DFT results

| Crystal | Space group | System | Functional | Result | measured |
|---|---|---|---|---|---|
| Sc4TiN4P | Cm | biaxial ε∥ = -4.5%, (100) plane | PBEsol | volume per atom 11 A^3/atom | - |
| Ca4FeTaO8 | Cmmm | on the lattice of Sr4FeTaO8 | PBEsol | largest on-site spin moment 2.193 Bohr magnetons | - |
| fluorite-type tin dioxide | - | - | PBE+rVV10L | volume per atom 11 A^3/atom | SnO2 (P42/mnm): volume = 11.97 Å³/atom (diffraction) |
| SnGeSe2 | Pmc21 | +1% biaxial strain in the (001) plane | GW (G0W0 from PBE) | calculated lowest direct bandgap 1.200 eV | - |